wurtzite LiF (P63mc), -1% (0001) biaxial strain by PBEsol+D3(BJ) => calculated band gap 7.60 eV; vs observed: unstrained LiF (Fm-3m): band gap = 13.7 eV (single crystal, direct)
cuprite Cu2O by GW (G0W0 from PBEsol) => calculated band gap 1.16 eV; vs observed: band gap = 2.17 eV (cuprite)
β-NaGaO2 by PBEsol+U => calculated band gap 2.75 eV
GeSb2SeTe3, isolated sheet by revPBE => calculated band gap 0.33 eV
Si3C5, isolated sheet, in-plane ε_xx = ε_yy = -1.6% by HSE06@PBE => calculated band gap 1.40 eV
orthorhombic AlBSb2 (Amm2) by r2SCAN+rVV10 => calculated band gap 0.00 eV
rock-salt ZnO (Fm-3m), -3% biaxial strain in the (110) plane by GW (G0W0 from PBE) => calculated band gap 1.93 eV; vs observed: unstrained ZnO (P63mc): band gap = 3.34 eV
trigonal ordered HgS0.5Te0.5 (P3m1), -1% [0001] uniaxial strain by r2SCAN+D3(BJ) => calculated band gap 0.00 eV
trigonal Ga2AlN3 (P3m1) by r²SCAN => calculated band gap 2.83 eV; vs observed: Ga2AlN3 (alloy, P63mc): band gap = 4.09 eV (film, photoluminescence peak)
tetragonal ordered Cd0.2Zn0.8Te (I-4m2), at 6 GPa by PBEsol => calculated band gap 1.47 eV
HfTi3O8 (P3m1) by HSEsol => calculated band gap 4.90 eV
SrBaRhO4 (I4mm), -2.4% biaxial strain in the (001) plane by PBE => calculated band gap 0.00 eV
In2SeS (P63mc) by GW (G0W0 from PBE) => calculated band gap 1.21 eV
orthorhombic CoNiSi2 (Pmn21), +2% (001) biaxial strain by PBEsol => calculated band gap 0.00 eV
orthorhombic ordered Zr0.5Ti0.5Ge (Pmmn) by rev-vdW-DF2 => calculated band gap 0.00 eV
tetragonal GeSi5 (I-4m2), at 2 GPa by PBE0@PBE => calculated band gap 1.65 eV